First-principles data

ZrPbBr₆ (P312) was studied in SevenNet-l3i5+D3(BJ) (machine-learned potential) (remark: without LO-TO splitting), where its highest-frequency Γ mode without LO–TO splitting equals 213 cm^-1.
Within DFT-LDA, Hf₂ZnMgO₆ (R3) (remark: doubtful) is found to have an electron effective mass m* of 1.57 m₀.
SrBaZr2O6 (P4/mmm) (-0.75% uniaxial strain along [100]) was studied in r2SCAN meta-GGA, where its unit-cell parameter c equals 8.368 Å, its ρ equals 5.756 g cm⁻³, its average nearest-neighbor distance ⟨dNN⟩ equals 2.250 Å, its shortest Ba–neighbor distance in the first coordination shell equals 2.946 Å, its d_max from Ba to its first coordination shell equals 2.996 Å and its average Poisson strain equals 0.151 %.
Within GFN1-xTB (tight binding), GeSi₂ (Cm) (at p = 4 GPa) is found to have a mean atomic volume of 22 Å³ per atom.
Within TPSS, TiHf₃Se₈ (C2/m) is found to have a theoretical electronic band gap of 0.0 eV.
Within DFT-LDA, Ge₂VSbS₅ (P3m1) is found to have a largest on-site spin moment of 2.026 Bohr magnetons.
WNbS₂Se₂ (P6̄m2) (biaxial ε∥ = +3%, (0001) plane) was studied in GFN1-xTB (tight binding), where its mean atomic volume equals 18 Å³ per atom.
Within DFT (PBEsol), Zr2CN (P4/mmm) (+1.5% uniaxial strain along [100]) (remark: without LO-TO splitting) is found to have a highest-frequency Γ mode without LO–TO splitting of 525 cm^-1.
LaB₂ (I4/mmm) was studied in PBE+D3(BJ), where its wavenumber of the lowest-lying optical phonon at the Brillouin zone centre (negative if imaginary) equals 158.1 cm^-1.
Within DFT (PBEsol), Hf₄CN₂ (I4̄m2) (biaxial ε∥ = -0.8%, (100) plane) is found to have a mean atomic volume of 13 Å³ per atom.
Within r2SCAN meta-GGA, Al₃ScN₄ (Cm) (remark: doubtful) is found to have a direction-averaged hole mass mh (harmonic mean) of 2.021 m₀.
Zn₃MgO₄ (R3m) (under uniaxial strain of -3% in the [11̄00] direction) was studied in MACE-MPA-0+D3(BJ) (machine-learned potential), where its strain energy equals 3.678 meV per atom and its applied uniaxial stress (σ > 0 for tension) equals -2.996 GPa.
Cd2Ta2O7 (Fd-3m) was studied in HSE06@PBE, where its theoretical direct gap Eg,dir equals 4.107 eV.
Zn₄Mg₃S₃Se₄ (Imm2) (biaxial ε∥ = -4.5%, (001) plane) was studied in DFT (PBEsol), where its direction-averaged hole mass mh (harmonic mean) equals 0.427 m₀, its strain energy equals 21.53 meV per atom and its avg. in-plane stress (+ = tension) equals -3.515 GPa.
Within MACE-MPA-0+D3(BJ) (machine-learned potential), TiHfSrBaO₆ (F4̄3m) is found to have a ΔEf of -3.5 eV/atom.
Within DFT (PBE), InAl2As3 (P3m1) is found to have a bulk modulus B of 59 GPa.
Within DFT (PBEsol), Fe₂BaP₂ (I4/mmm) (at p = 5 GPa) is found to have a volume strain εV of -4.633 %.
Within DFT (PBE), tetragonal barium titanate (P4mm) (remark: without LO-TO splitting) is found to have a highest-frequency Γ mode without LO–TO splitting of 573 cm^-1. Measurements on BaTiO3 (P4mm) find a highest zone-centre phonon of 520 cm⁻¹ (tetragonal perovskite, powder, 300 K, Raman spectroscopy).
Mg₃F₂Br₄ (I4/mmm) was studied in DFT (PBE), where its ΔEf equals -2.1 eV/atom.
Within DFT (PBE), Cr₄TiZr (P3̄m1) is found to have an a-axis length of 4.989 Å and a unit-cell parameter c of 7.958 Å.
Within PET-MAD-S 1.6 (machine-learned potential), AlInPSb (P3m1) is found to have a wavenumber of the lowest-lying optical phonon at the Brillouin zone centre (negative if imaginary) of 50.69 cm^-1.
Cu2FeSnSe4 (Fmm2) was studied in PW91, where its D(E) averaged from about 0.4 eV below to about 0.4 eV above EF equals 0.412 states/eV per atom and its largest on-site spin moment equals 3.022 Bohr magnetons.
Within DFT (PBE), Ti₂TaZrSi₄ (Pmmm) is found to have a D(E) averaged from about 0.2 eV below to about 0.2 eV above EF of 0.533 states/eV per atom.
Within GLLB-SC, beta-cristobalite silica (I4̄2d) (biaxial ε∥ = +0.5%, (001) plane) is found to have a theoretical direct gap Eg,dir of 10.07 eV. Experiment gives unstrained SiO2 (P42/mnm) an optical gap of 8.75 eV (single crystal, 290 K, optical absorption threshold).